Simulation summary

When monoclinic CH3BCl5NSi [P2_1/m] is calculated with HSE06+D3(BJ), the calculated min. direct gap is 6.510 eV and the directional harmonic mean hole mass ⟨1/m_h*⟩⁻¹ is 2.934 mₑ.
When zinc-blende AlN (external pressure of 3 GPa) is calculated with DD-PBE0, the calculated min. direct gap is 6.162 eV. Measurements on AlN (F-43m) find a smallest direct gap of 5.93 eV (film, spectroscopic ellipsometry).
When Pb3CdS4 [R-3m] is calculated with GW (G₀W₀@r2SCAN), the calculated min. direct gap is 1.053 eV.
When monoclinic C10H8As3O6V [C2] is calculated with HSE06+D3(BJ), the calculated min. direct gap is 2.625 eV.